Computed values

| compound | symmetry | system | theory | remark | result | lab value |
|---|---|---|---|---|---|---|
| ScBSe3 | I-4m2 | - | PET-MAD-S 1.6 (machine-learned potential) | without LO-TO splitting | ω_max(Γ) 590 1/cm | - |
| AlGaIn2O6 | R3 | +1% biaxial strain in the (11-20) plane | MACE-MPA-0 (machine-learned potential) | - | total energy per atom referenced to zero strain 1.974 meV per atom; mean in-plane stress σ∥ (positive = tensile) 2.792 GPa | - |
| ZrTiSiGe | Pm | - | DFT-PBE | - | N(E) within ~0.4 eV of EF 0.407 states/eV per atom | - |
| Al8P3As5 | R3m | - | DFT-PBEsol | - | formation energy -0.48 eV/atom | - |
| Au6Cs4S5 | P31m | - | DFT-PBEsol | - | a 10.24 Å; unit-cell edge length c 5.325 Å; ρ 6.439 g/cm3; ⟨dNN⟩ 2.620 Å; distance from sulfur to the closest atom in its first coordination shell 2.298 Å; maximum first-shell bond length around sulfur 2.305 Å | a = 10.243, c = 5.29 Å (diffraction) |
| TiBaTe2H2 | Pmm2 | +2.25% biaxial strain in the (100) plane | DFT-PBEsol | - | total energy per atom referenced to zero strain 8.656 meV per atom; mean in-plane stress σ∥ (positive = tensile) 3.102 GPa | - |
| cubic Li3Bi | Fm-3m | - | revPBE | - | computed Eg^dir 0.780 eV | - |
| H2NiO2 | P-3m1 | started as C2/m | rev-vdW-DF2 | - | elastic stiffness constant C44 36.06 GPa; largest single-site spin moment (m_max) 1.587 μB; energy relative to the P-3m1 phase -0.02 meV per atom; ν_VRH 0.239 | ordered moment 2 μB (beta, brucite type, powder, for Ni, neutron diffraction) |